Calculated properties

DFT (PBEsol) predicts that K3As (Fm-3m) (-1% biaxial strain in the (110) plane) has a mass density of 2.502 g/cc, an avg. NN distance r$_{NN}$ of 3.441 Å, a smallest first-neighbour distance of potassium of 3.439 Å, a longest K bond length in the first coordination shell of 3.482 Å and a strain perpendicular to the (110) plane of 0.461 %. When unstrained K3As (hexagonal, P63/mmc) is measured, the density is 2.14 g/cm³ (calculated from crystal structure).

HSE03 gives a sheet of Sn4Se3STe4 (+1% biaxial strain in its plane) (remark: doubtful: the step to a band edge, which was taken from another method's bands, may not hold here) a work function of 5.74 eV.

GW (G0W0@PBEsol) gives AlSc$_2$N$_3$ (P-3m1, #164) a calculated energy gap of 1.46 eV.

MACE-MPA-0 (machine-learned potential) predicts that rock-salt SnTe (Fm-3m) (+2% biaxial strain in the (001) plane) has an E$_{strain}$ of 8.024 meV per atom and a mean in-plane stress σ$_∥$ (positive = tensile) of 1.881 GPa.

MACE-MPA-0 (machine-learned potential) gives VTiO$_4$ (P2$_1$/m, #11) a G$_{VRH}$ of 24.41 GPa, a Hill Young's modulus E$_H$ of 68.04 GPa, a polycrystalline Poisson's ratio ν (Hill average) of 0.394, a polycrystalline longitudinal sound velocity of 7.243 km/s, a transverse wave speed c$_T$ in a polycrystalline solid of 3.031 km/s and a θ$_D$ from elastic constants of 397.3 K.

DFT-LDA predicts that Ga$_2$YLaO$_6$ (R32, #155) (external pressure of 15 GPa) has a calculated energy gap of 4.09 eV.

PET-MAD-S 1.6 (machine-learned potential) gives indium(II) sulfide (I4/mcm, #140) a formation energy from the elements of -0.60 eV per atom. Experimentally, InS (Pnnm) has a formation enthalpy of -138.1 kJ/mol, or -0.7157 eV/atom (298.15 K).

DFT (PBE) gives PdTiSi$_2$ (P2$_1$/m, #11) ((100)-plane biaxial strain: -1.6%) a longest Ti bond length in the first coordination shell of 2.745 Å and a strain perpendicular to the (100) plane of 1.825 %.

PBEsol0 predicts that CdPbSeTe (R3m, #160) (under uniaxial strain of +1.6% in the [0001] direction, other dimensions fixed) has a calculated E$_g$^dir of 1.772 eV.

DFT (PBEsol) predicts that AlB2-type niobium diboride has a lowest zone-center optical phonon frequency (negative if imaginary) of 436.2 cm^-1.

DFT-LDA gives AlGa$_2$TiP$_4$ (Pm, #6) a magnetic moment per atom of 0.00 μB per atom.

PET-OMAD-S (machine-learned potential) predicts that AlNi$_2$W (Fm-3m, #225) (external pressure of 16 GPa) (remark: without LO-TO splitting) has an ω$_{max}$(Γ) of 344 cm^-1.

DFT (PBEsol) gives 3R-copper indium oxide (biaxially strained by +1.6% in the (11-20) plane, cell otherwise fixed) a lowest zone-center optical phonon frequency (negative if imaginary) of 124.4 cm^-1.

PET-OMAD-S (machine-learned potential) predicts that Au$_2$BaSe$_2$ (I4/mmm, #139) has an elastic modulus C$_{44}$ of 13.19 GPa.

DFT (PBEsol) predicts that NaMgHBr2 (Pmmm) has a volume per atom of 20.8 Å3/atom.

DFT (PBEsol) gives NiLa$_2$O$_4$ (Fmmm, #69) (shear strain of +2.25% between the [001] and [110] directions) a magnetic moment per atom of 0.00 μB per atom.

HSEsol gives a sheet of GeSb2Se4 (remark: doubtful) a VBM depth below vacuum of 5.98 eV.

r2SCAN meta-GGA gives rock-salt lead monotelluride (remark: doubtful: it includes the strain energy of another functional's geometry) a formation energy from the elements of -0.51 eV per atom. Measurements on it find a formation enthalpy of -69.5 kJ/mol.

DFT (PBE) gives Ta$_2$Hf (Fd-3m, #227) (with the lattice vectors of HfV$_2$) an avg. NN distance r$_{NN}$ of 2.736 Å and a mean distance between the tantalum site and the 6 closest atoms of 2.587 Å.

revTPSS gives In$_3$AlO$_6$ (R32, #155) (R3 configuration, 38% heteroatomic pairs) (remark: doubtful: it includes the strain energy of another functional's geometry) a formation energy from the elements of -1.92 eV per atom.

LAK gives TlScS$_2$ (P6$_3$/mmc, #194) a volume per atom of 24.4 Å3/atom.

AM05 predicts that matlockite-type BaFCl (P4/nmm) (+0.5% uniaxial strain along [110]) has a CBM effective mass of 0.56 m0.

r2SCAN meta-GGA predicts that VNbN2 (P3m1) (at 10 GPa) has a volume per atom of 11.0 Å3/atom.

r2SCAN+D4 gives demicheleite-(Br) (bismuth thiobromide) a hole effective mass (harmonic mean over directions) of 1.106 m0.

MACE-MPA-0+D3(BJ) (machine-learned potential) predicts that AlGa$_5$As$_6$ (Cm, #8) has a volume per atom of 22.8 Å3/atom.

PET-OMat-S (machine-learned potential) predicts that In2Cu (Fm-3m) has a bulk modulus B$_0$ of 55 GPa.

rev-vdW-DF2 gives Mo$_4$S$_2$SeTe$_5$ (P3m1, #156) (under uniaxial strain of +1% in the [11-20] direction) a volume per atom of 22.8 Å3/atom.

r2SCAN meta-GGA predicts that Nb (Im-3m) has a volume per atom of 18.0 Å3/atom. Experimentally, it has a volume of 18.56 Å³/atom (diffraction).

r2SCAN meta-GGA predicts that Mg$_4$SSe$_3$ (Cm, #8) (Cm configuration, 46% heteroatomic pairs) (remark: doubtful: it includes the strain energy of another functional's geometry) has a formation energy from the elements of -1.52 eV per atom.

SevenNet-l3i5 (machine-learned potential) gives Cd$_2$SeTe (R3m, #160) a volume per atom of 33.1 Å3/atom.

DFT (PBE) gives hafnon (hafnium(IV) silicate) (under uniaxial strain of +3.6% in the [100] direction) a c-axis lattice parameter of 5.956 Å, a mass density of 6.602 g/cc, an avg. NN distance r$_{NN}$ of 1.726 Å, a smallest first-neighbour distance of oxygen of 1.643 Å, a longest O bond length in the first coordination shell of 1.644 Å and an average lateral strain of -0.538 %. When unstrained HfSiO4 (hafnon, I41/amd) is measured, a = 6.57, c = 5.96 Å. When unstrained HfSiO4 (hafnon, zircon type, I41/amd) is measured, the density is 7 g/cm³.

GFN1-xTB (tight binding) gives Sn$_3$Ge$_6$Si (R3m, #160) ((0001)-plane biaxial strain: -0.5%) a volume per atom of 26.3 Å3/atom.